First-principles data

Compound, Space group, Case, Method, Remark, Result, measured
hexagonal LuYIr6C4, P6/mmm, -, SCAN, -, density of states within about 0.4 eV of the Fermi level 0.402 states/eV per atom, -
orthorhombic NaNO2, Imm2, -, HSE06@PBE, -, calculated widest gap near the Fermi level 4.340 eV; calculated gap between filled and empty levels 4.340 eV, "optical gap = 3.14 eV (single crystal, 298 K, approximate, optical absorption edge)"
tetragonal Al5P2As3(100) surface, I-4m2, 7.9 Å thin film, LDA, -, ionization potential 5.56 eV, -
body-centered cubic Li, -, "neutral vacancy, periodic cell with 54 atoms", PBEsol, -, mean outward shift of the defect site's first shell of neighbours -0.194 Å; largest shift of a host atom 0.194 Å, -
monoclinic Mg2SiGeO6, Cm, -, PBE, -, lattice constant a 11.03 Å; lattice constant b 2.911 Å; lattice constant c 6.437 Å, -
MoTaS4, P-6m2, "neutral Cu interstitial, 24-atom cell", rev-vdW-DF2, -, largest shift of a host atom 0.176 Å, -
zinc-blende InP(110) surface, -, 16.8 Å thin film, HSE06@PBE, -, ionization potential 5.57 eV, "ionisation energy = 5.69 eV (zincblende, (110) face, 300 K, photoemission)"
trigonal In2SeS, P-3m1, -, PBE+D3(BJ), -, lattice constant a 3.956 Å; lattice constant c 16.46 Å; density 5.072 g/cm³; mean distance to the nearest neighbour 2.598 Å; mean spacing of the layers 8.229 Å, -
tetragonal SiS2, I-42d, "neutral Si on the S site, periodic cell with 24 atoms", HSE06@PBE, -, calculated gap between filled and empty levels 1.373 eV, -
CsRbPdHgI6, I-4m2, -, PET-OMat-S (machine-learned potential), doubtful: the cell and its end members may not have kept one structure, energy of mixing from Cs2PdHgI6 and Rb2PdHgI6 in the I4/mmm structure 0.283 meV/atom, -
tetragonal ZnAlInSe4, I-4, -, PET-OMat-S+D3(BJ) (machine-learned potential), -, bulk modulus 39 GPa, -
cubic Co2FeAl(110) surface, Fm-3m, 4.0 Å thin film, PBE, -, work function 4.27 eV, -
monoclinic Au3Al2GaTe6, Cm, -, PET-MAD-S 1.6 (machine-learned potential), -, bulk modulus 49 GPa, -
Hf2ZrSe6, -, sheet, HSE06@PBE, -, ionization potential 5.87 eV, -
hexagonal HfZr(11-20) surface, P-6m2, 4.8 Å thin film, r2SCAN, -, density of states within about 0.2 eV of the Fermi level 1.002 states/eV per atom, -
FeSi, -, "(001)-oriented film, thickness ≈ 9 Å, Ni substituted for the outermost Fe", PBEsol, -, work function 4.71 eV, -
FeCo3PtNi3, P-4m2, -, PBEsol, -, volume 11.2 Å³ per atom, -
orthorhombic FeNiB2(100) surface, Pmn2_1, 7.7 Å thin film, r2SCAN, doubtful, density of states within about 0.2 eV of the Fermi level 0.422 states/eV per atom, -
monoclinic TiNbAl6(010) surface, C2/m, 5.8 Å thin film, r2SCAN, -, density of states within about 0.2 eV of the Fermi level 0.706 states/eV per atom, -
rhombohedral Na2ClBr(11-20) surface, R-3m, 8.0 Å thin film, LDA, -, calculated smallest direct gap 3.882 eV, -
cubic KGa3, Fm-3m, -, MACE-MPA-0 (machine-learned potential), -, volume 23.1 Å³ per atom, KGa3 (I-4m2): volume = 24.30 Å³/atom (diffraction)
monoclinic Zn4SeS3, Cm, -, PBEsol, -, energy of mixing from ZnSe and ZnS in the P63mc structure 8.480 meV/atom, -
pseudocubic CdIn2Se4, -, "neutral Cd-site vacancy, periodic cell with 28 atoms", LDA, -, calculated widest gap near the Fermi level 0.214 eV; calculated gap between filled and empty levels 0.214 eV, "undoped CdIn2Se4 (pseudocubic, P-42m): band gap = 1.61 eV (300 K, indirect, optical)"
ZrOSe, P4/nmm, "(100) surface, 3.6 Å film", HSE06@PBE, -, ionization potential 6.10 eV, -